Computed values

TiTaRuAl (P4mm) by DFT-LDA → E_f -0.32 eV per atom
Cs3NiF5 (P4/mbm) by r2SCAN meta-GGA → E_f -2.63 eV per atom
Hf2CN (P4/mmm) by DFT (PBE) → wavenumber of the lowest-lying optical phonon at the Brillouin zone centre (negative if imaginary) 151.2 cm^-1
SrPbZr2O6 (Pmm2), under uniaxial strain of +1.5% in the [010] direction by DFT (PBEsol) → cell volume per atom 14.4 A^3/atom
indium mononitride (InN) (P-6m2) by PET-OMAD-S (machine-learned potential) → relative energy vs. the sphalerite-type polymorph 495.1 meV atom⁻¹
ZrTiO4 (I-4m2) by GW (G0W0 from PBE) → calculated E_gap 3.84 eV; vs measured: ZrTiO4 (alloy, Pbcn): band gap 3.65 eV (diffuse reflectance at room temperature)
HfSnS4, two-dimensional structure by DFT (PBEsol) → EA 6.26 eV
alpha-germanium(II) telluride (R3m), P = 2 GPa by DFT (PBE) → unit-cell edge length a 4.174 Å, c-axis lattice parameter 10.54 Å, density 6.276 g/cc, mean nearest-neighbour (NN) spacing 2.835 Å, shortest center-to-vertex distance in the Ge coordination polyhedron 2.835 Å, largest Ge–ligand distance in the first coordination shell 2.835 Å; vs measured: GeTe (R3m) at ambient pressure: density 6.2 g/cm³; GeTe (rhombohedral, R3m) at ambient pressure: a = 4.156, c = 10.663 Å (hexagonal axes)
LaYGeI2, two-dimensional structure, -0.75% in-plane biaxial strain by PW91+SOC (remark: doubtful: the gap is so narrow that the bands may be inverted) → electron effective mass 0.23 mₑ
Ge2Ga2O5 (P-3m1), P = 0.5 GPa by rev-vdW-DF2 → relative volume variation -0.764 %
BiVAs2Cl2 (P-6m2) by rev-vdW-DF2 → electronic DOS in a window of about ±0.2 eV centered on the Fermi energy 0.796 states/eV per atom, spin polarization near the Fermi level 54.75 %, largest atomic spin magnetic moment 0.745 Bohr magnetons
Mg3SSeTe (P3m1) by rev-vdW-DF2 (remark: doubtful: it includes the strain energy of another functional's geometry) → E_f -1.13 eV per atom
lanthanum orthotantalate (LaTaO4) (Cmc2_1), (001) in-plane biaxial strain of +1.5% by DFT-LDA (remark: doubtful) → harmonic mean of the directional hole effective masses 2.315 mₑ
InGa2P3 (Cmc21), -1% uniaxial strain along [100] by HSE06@PBE → calculated direct gap E_g,dir 1.781 eV
CdSc2Te4 (I-4), -4.5% uniaxial strain along [001] by PET-OMat-S (machine-learned potential) → cell volume per atom 37.5 A^3/atom
KTl2CrO3 (Pnma) by PBE+U → unit-cell edge length a 7.325 Å, cell length b 7.085 Å, c-axis lattice parameter 10.87 Å
PbSi3C4 (Pmm2) by GFN1-xTB (tight binding) → electron effective mass 0.39 mₑ
MnZnC2O6 (R-3) by r2SCAN meta-GGA → E_f -1.69 eV per atom
Cd3ZnSe4 (Pm) by DFT-LDA → calculated E_gap 0.50 eV
half-Heusler LiAlGe by DFT (PBEsol) → E_f -0.29 eV per atom
Cu2ZrP2 (P-3m1), (0001) in-plane biaxial strain of +0.8% by DFT (PBEsol) → cell volume per atom 15.2 A^3/atom
Ta3Nb3CN5 (P4mm) by DFT (PBEsol) → calculated E_gap 0.00 eV
Ti2SSe3 (P3m1) by PBE+D3(BJ) → E_f -1.20 eV per atom
GaAl3P4 (Cm) by DFT (PBEsol) → cell volume per atom 20.4 A^3/atom
graphite (carbon) (P6_3/mmc), (0001) in-plane biaxial strain of +2% by DFT-LDA (remark: doubtful) → wavenumber of the lowest-lying optical phonon at the Brillouin zone centre (negative if imaginary) -62.11 cm^-1
HfWO5 (Pm), (001) in-plane biaxial strain of -2% by PET-OMAD-S (machine-learned potential) → cell volume per atom 13.2 A^3/atom
Sn3S5Se (P3m1) by HSE06@PBE → calculated E_gap 1.44 eV
Cu2PbSnS5 (P3m1) by rev-vdW-DF2 → cell volume per atom 19.4 A^3/atom
copper zinc tin sulphide (Cu2ZnSnS4) (I-4) by DFT (PBE) → cell volume per atom 20.7 A^3/atom; vs measured: volume 20.02 Å³/atom (293 K, diffraction)
Sc3In2N5 (R-3m) by PET-OMat-S+D3(BJ) (machine-learned potential) → B_0 187 GPa
Mg2Cd2Se3Te (Cm), (001) in-plane biaxial strain of -1.2% by PET-OMat-S (machine-learned potential) → strain energy per atom 1.406 meV atom⁻¹, average in-plane normal stress (+ tensile, − compressive) -0.640 GPa
HfCl4 (P2/c), -2% uniaxial strain along [001] by PBE+D3(BJ) (remark: doubtful) → harmonic mean of the directional hole effective masses 1.732 mₑ